| crystal | symmetry | measured | method | mean atomic volume [Å³ per atom] |
|---|---|---|---|---|
| TcNi3 | Pm-3m, #221 | - | MACE-MPA-0 (machine-learned potential) | 12 |
| Ba2Sr2HfZr3O12 | P4mm, #99 | - | GGA-PBEsol | 14 |
| K3Li | Fm-3m, #225 | - | r²SCAN | 59 |
| Mg2CdPCl3 | P4/mmm, #123 | - | PET-OMat-S (machine-learned potential) | 22 |
| Cd2Zn4S3Te2Se | Cm, #8 | - | r²SCAN | 25 |
| Zr2GeSi3N8 | Pm, #6 | - | MACE-MPA-0 (machine-learned potential) | 13 |
| Bi3SbTe6 | Cm, #8 | - | PET-MAD-S 1.6+D3(BJ) (machine-learned potential) | 34 |
| 1T-SnSSe | - | - | PBE+D3(BJ) | 24 |
| In5GaPSbAs4 | Cm, #8 | - | WC | 28 |
| zinc-blende AlP | F-43m | - | rev-vdW-DF2 | 21 |
| Fe2Co2Ni | C2/m | - | GGA-PBE | 11 |
| SiGe2C | P-4m2, #115 | - | LDA | 16 |
| beta-PbO | Pbcm, #57 | volume = 19.08 Å³/atom (diffraction) | r²SCAN+rVV10 | 19 |
| CdPbSnS3 | Pm, #6 | - | r²SCAN | 25 |
| CsCdBr3 | P63/mmc | CsCdBr3 (P63mc): volume = 34.87 Å³/atom (293 K, diffraction) | GGA-PBEsol | 34 |
| CoNiSi4 | R-3m, #166 | - | GGA-PBE | 13 |
| Mg5S4Se | R3m, #160 | - | PET-OMAD-S+D3(BJ) (machine-learned potential) | 23 |
| Sn3Se2S4 | P-1, #2 | - | r²SCAN+D3(BJ) | 24 |
| InGaB6N4P4 | Cm, #8 | - | PET-OMAD-S (machine-learned potential) | 12 |
| Ca2Si2As3Br3 | Cm, #8 | - | PET-OMAD-S (machine-learned potential) | 27 |
| SnSiO4 | I-4 | - | GGA-PBE | 18 |
| Sr2NI | R-3m, #166 | volume = 26.69 Å³/atom (150 K, diffraction) | PBEsol+D3(BJ) | 25 |
| Cs3KPb2O6 | Pm | - | SevenNet-0 (machine-learned potential) | 23 |
| Li2ClF | P4/mmm, #123 | - | GGA-PBE | 13 |